Calculated properties

half-Heusler NiTiGe [F-43m] | PBEsol | lattice constant a: 5.592 Å | density: 6.808 g/cm³ | mean distance to the nearest neighbour: 2.421 Å | mean distance from Ni to its 8 nearest neighbours: 2.421 Å; vs expt.: NiTiGe (NiTiSi type, Pnma): density = 7.11 g/cm³ (293 K, X-ray density, X-ray diffraction)
trigonal Al2BAs3 [P3m1], -1% uniaxial strain along [0001] | r²SCAN | lattice constant a: 3.822 Å | lattice constant c: 9.385 Å | density: 4.049 g/cm³ | mean distance to the nearest neighbour: 2.265 Å | shortest distance from B to its first shell of neighbours: 2.068 Å | longest distance from B to its first shell of neighbours: 2.299 Å
tetragonal Ga2AgNaTe4 [I-4], -0.75% biaxial strain in the (001) plane | HSE06 | lattice constant a: 6.608 Å | lattice constant c: 11.91 Å | density: 4.988 g/cm³ | mean distance to the nearest neighbour: 2.702 Å | shortest distance from Te to its first shell of neighbours: 2.627 Å | longest distance from Te to its first shell of neighbours: 2.987 Å
trigonal Ca2SrTe3 [P-3m1] | HSE06 | lattice constant a: 4.584 Å | lattice constant c: 11.24 Å | density: 4.471 g/cm³ | mean distance to the nearest neighbour: 3.223 Å | mean distance from Te to its 6 nearest neighbours: 3.243 Å
hexagonal PbCsCO3F [P-6m2] | HSE06 | lattice constant a: 5.442 Å | lattice constant c: 5.003 Å | density: 5.423 g/cm³ | mean distance to the nearest neighbour: 1.893 Å | shortest distance from C to its first shell of neighbours: 1.282 Å | longest distance from C to its first shell of neighbours: 1.282 Å; vs expt.: a = 5.389, c = 5.107 Å
trigonal SnCdMgS3 [P3m1], +1% biaxial strain in the (11-20) plane | HSE06 | lattice constant a: 3.902 Å | lattice constant c: 9.700 Å | density: 4.608 g/cm³ | mean distance to the nearest neighbour: 2.715 Å | shortest distance from Mg to its first shell of neighbours: 2.643 Å | longest distance from Mg to its first shell of neighbours: 2.704 Å
tetragonal ordered Mg0.5Hg0.5Te [I-42d] | r²SCAN | lattice constant a: 6.502 Å | lattice constant c: 13.10 Å | density: 5.760 g/cm³ | mean distance to the nearest neighbour: 2.809 Å
Ti3GaC [Pm-3m] | r²SCAN | lattice constant a: 4.150 Å | density: 5.234 g/cm³ | mean distance to the nearest neighbour: 2.247 Å | mean distance from Ga to its 12 nearest neighbours: 2.935 Å
Mg2Cd3S3Se2 [R3m], +1.5% biaxial strain in the (0001) plane | HSE06 | lattice constant a: 4.233 Å | lattice constant c: 50.65 Å | density: 4.056 g/cm³ | mean distance to the nearest neighbour: 2.548 Å | shortest distance from Se to its first shell of neighbours: 2.580 Å | longest distance from Se to its first shell of neighbours: 2.656 Å
α-lithium boron nitride, at 10 GPa | PBEsol | lattice constant a: 4.531 Å | lattice constant c: 4.795 Å | density: 2.013 g/cm³ | mean distance to the nearest neighbour: 1.651 Å | shortest distance from B to its first shell of neighbours: 1.333 Å | longest distance from B to its first shell of neighbours: 1.333 Å; vs expt.: Li3BN2 (P42/mnm) at ambient pressure: a = 4.644, c = 5.259 Å (single crystal, 295 K, single-crystal X-ray diffraction); Li3BN2 (α, tetragonal, P42212) at ambient pressure: density = 1.75 g/cm³ (experimental density)
monoclinic AuSr4 [P2/m] | r²SCAN | lattice constant a: 7.196 Å | lattice constant b: 4.506 Å | lattice constant c: 7.501 Å | density: 3.738 g/cm³ | mean distance to the nearest neighbour: 3.088 Å | mean distance from Au to its 6 nearest neighbours: 3.096 Å
tetragonal Zn4W2Ti5Sc [I4/mmm] | r²SCAN | lattice constant a: 4.539 Å | lattice constant c: 18.87 Å | density: 7.804 g/cm³ | mean distance to the nearest neighbour: 2.734 Å